Computed values

GaAl5SbAs5 (Pmm2) (+4.5% shear strain between [100] and [010]) was studied in B1WC, where its theoretical smallest direct gap equals 1.663 eV.
MgZrN2 (P3m1) was studied in DFT-PBEsol, where its theoretical smallest direct gap equals 2.928 eV.
BiScBa<sub>2</sub>O<sub>6</sub> (R-3) (in the unit cell of Pb<sub>2</sub>ScBiO<sub>6</sub>) was studied in HSEsol, where its theoretical smallest direct gap equals 3.925 eV.
Within DFT-r2SCAN, PbFCl-type lanthanum fluorosulfide is found to have a theoretical smallest direct gap of 1.871 eV. Measurements on LaSF (P4/nmm) find a band gap of 2.8 eV (optical absorption edge).
Al<sub>4</sub>InP<sub>4</sub>Sb (R3m) (+2% isotropic strain within the (0001) plane) was studied in DFT-HSE06, where its theoretical smallest direct gap equals 1.353 eV, its hole mass (harmonic mean over directions) equals 0.288 m_e, its energy relative to the unstrained cell equals 9.241 meV/atom and its mean in-plane stress, positive in tension equals 3.134 GPa.
Within DFT-HSE06, Zn<sub>3</sub>Hg<sub>3</sub>Se<sub>4</sub>Te<sub>2</sub> (Cm) (+1.6% biaxial strain in (100), no Poisson relaxation) is found to have a theoretical smallest direct gap of 0.668 eV, an energy relative to the unstrained cell of 4.597 meV/atom and a mean in-plane stress, positive in tension of 1.689 GPa.
Within DFT-HSE06, NbKS<sub>2</sub> (P-6m2) is found to have a theoretical smallest direct gap of 1.628 eV, a shear modulus (Hill average) of 49.99 GPa, a Young's modulus (Hill average) of 123.7 GPa, an elastic constant C11 of 152.4 GPa, an elastic constant C12 of 52.46 GPa and an elastic constant C13 of 32.15 GPa.
K2NaLaF6 (I4/m) (+1.5% biaxial strain in the (001) plane, other dimensions held) was studied in M05, where its theoretical smallest direct gap equals 9.121 eV.
HgCs<sub>2</sub>Se<sub>2</sub> (C2/m) was studied in DFT-HSE06, where its theoretical smallest direct gap equals 2.653 eV. When HgCs2Se2 (Pbam) is measured, the optical gap is 2.9 eV (powder, diffuse reflectance onset).
Within DD-PBE0, GaBr2 (C2/m) (at 1.5 GPa) is found to have a theoretical smallest direct gap of 3.855 eV and a median energy of the optical transitions of 8.258 eV.
Within DSH, 9R-ZnS (R3m) is found to have a theoretical smallest direct gap of 3.936 eV. In experiments on ZnS (β, zincblende, F-43m), the band gap is 3.84 eV.
Within MN12-SX, C<sub>4</sub>H<sub>5</sub>N<sub>3</sub>O<sub>2</sub> (P1) (at 6 gigapascals) is found to have a theoretical smallest direct gap of 3.013 eV and a hole mass (harmonic mean over directions) of 1.424 m_e.
Within HSE06+D3, C<sub>4</sub>Cl<sub>3</sub>CoO<sub>4</sub>Ge (R3) is found to have a theoretical smallest direct gap of 4.703 eV.
VNbO<sub>5</sub> (P4/nmm) (+1% strain applied along the [001] axis) was studied in GW (G₀W₀@r2SCAN), where its theoretical smallest direct gap equals 3.246 eV.
Within vdW-DF-cx, Sn<sub>5</sub>S<sub>4</sub>Se<sub>6</sub> (P3m1) is found to have a theoretical smallest direct gap of 0.988 eV.
PdAgCuO4 (Imma) was studied in DFT-HSE06 (remark: doubtful), where its theoretical smallest direct gap equals 0.779 eV.
Within B3PW91, C2H12In2N2 (P21/c) is found to have a theoretical smallest direct gap of 5.652 eV.
Within GW (G₀W₀@LDA), tin(II) iodide (Pnma) is found to have a theoretical smallest direct gap of 2.839 eV. As measured, SnI2 (layered 2H-PbI2 type (1T) monolayer, P-3m1) has a band gap of 2.94 eV (monolayer, film, scanning tunnelling spectroscopy).
Within DFT-HSE06, Mg2Ge5ZnO8 (P4mm) (at 1 GPa) is found to have a theoretical smallest direct gap of 1.932 eV and a median energy of the optical transitions of 6.823 eV.
Within DFT-r2SCAN, tetragonal BaSrCa4P2As2 (I4mm, No. 107) is found to have a theoretical smallest direct gap of 2.162 eV.
C<sub>2</sub>H<sub>4</sub>P<sub>4</sub> (Cc) was studied in rVV10, where its theoretical smallest direct gap equals 1.351 eV.
TiS3 (P21/m) was studied in LC-ωPBE, where its theoretical smallest direct gap equals 5.864 eV. Experimentally, TiS3 (P21/m) has an optical gap of 1.0 eV (rounded literature value).
Within TPSSh, hexaiodobenzene (C<sub>6</sub>I<sub>6</sub>) is found to have a theoretical smallest direct gap of 1.958 eV.
kesterite-type copper zinc germanium sulfide (-1% strain applied along the [110] axis) was studied in DFT (LDA), where its theoretical smallest direct gap equals 0.723 eV. When unstrained Cu2ZnGeS4 (kesterite, I-4) is measured, the optical gap is 1.85 eV (powder, 298 K, direct-transition Tauc plot, synthesized with 5% sulfur excess, diffuse reflectance).
Within DFT-HSE06, Zn4AlGaO7 (P63/mmc) (-3% biaxial strain in the (0001) plane) is found to have a theoretical smallest direct gap of 2.896 eV.
Within DFT-HSE06, stannite SnCdCu<sub>2</sub>Te<sub>4</sub> (+2% strain applied along the [110] axis) is found to have a theoretical smallest direct gap of 0.614 eV.
Be<sub>4</sub>CsAs<sub>3</sub> (P4/mmm) (+3% strain applied along the [001] axis) was studied in DFT-HSE06, where its theoretical smallest direct gap equals 1.393 eV, its hole mass (harmonic mean over directions) equals 0.275 m_e, its energy relative to the unstrained cell equals 3.591 meV/atom and its uniaxial stress, positive in tension equals 2.040 GPa.
Within DFT-HSE06, sodium selenoantimonate (I-43m) (in the unit cell of Na<sub>3</sub>SbS<sub>4</sub>) is found to have a theoretical smallest direct gap of 1.610 eV.
BiAg<sub>2</sub>SbO<sub>4</sub> (C2) (in the unit cell of K<sub>2</sub>BiSbO<sub>4</sub>) was studied in DFT-PBEsol, where its theoretical smallest direct gap equals 0.884 eV.
C6H8As2 (P21/c) (at 2 GPa) was studied in HISS+SOC, where its theoretical smallest direct gap equals 1.890 eV and its hole mass (harmonic mean over directions) equals 0.431 m_e.
Bi<sub>4</sub>Sc<sub>2</sub>Ba<sub>3</sub> (C2/m) (+1.5% biaxial strain in (100), no Poisson relaxation) was studied in evGW0@r2SCAN (remark: doubtful: the step to a band edge, which was taken from another method's bands, may not hold here), where its theoretical smallest direct gap equals 1.191 eV.
Within HSEsol, Ruddlesden-Popper Ba2ZrO4 (I4/mmm) (+2% uniaxial strain along [001]) is found to have a theoretical smallest direct gap of 4.819 eV and a median energy of the optical transitions of 9.905 eV.